DFT results

Compound  Space group  Case  Method  Remark  Result  experiment
rock-salt NaF  Fm-3m  -  PET-MAD-S 1.6 (machine-learned potential)  -  atomic volume 12.1 Å³ per atom  volume = 12.44 Å³/atom (303 K, diffraction)
tetragonal Sc<sub>2</sub>InN<sub>3</sub>  I4/mmm  -  r2SCAN  doubtful: it includes the strain energy of another functional's geometry  heat of formation -1.42 eV atom⁻¹  -
trigonal AgCuCl<sub>2</sub>  P3m1  (0001) biaxial strain, ε = +2.4%  PET-OMat-S (machine-learned potential)  -  atomic volume 23.5 Å³ per atom  -
orthorhombic Nb<sub>2</sub>CSi  Pmmn  at 16 GPa  PBEsol  -  density of electronic states g(E) within roughly 0.2 eV on either side of the Fermi level 0.522 states/eV per atom  -